Formula & Symmetry & Case & Theory & Volume per atom [Å^3/atom] & measured \\
\hline
InGaSc$_{2}$N$_{4}$ & P3m1, trigonal & - & PET-OMAD-S (machine-learned potential) & 13.8 & - \\
Er$_{2}$Ni$_{12}$As$_{7}$ & P$\bar{6}$, hexagonal & - & GGA-PBE & 13.7 & volume = 13.69 Å³/atom (diffraction) \\
MgCdZn$_{2}$Te$_{4}$ & Pm, monoclinic & - & PET-OMAD-S+D3(BJ) (machine-learned potential) & 29.6 & - \\
ScHfCo2 & P4/mmm & P4/mmm order with 67% unlike pairs & PET-OMat-S (machine-learned potential) & 15.5 & - \\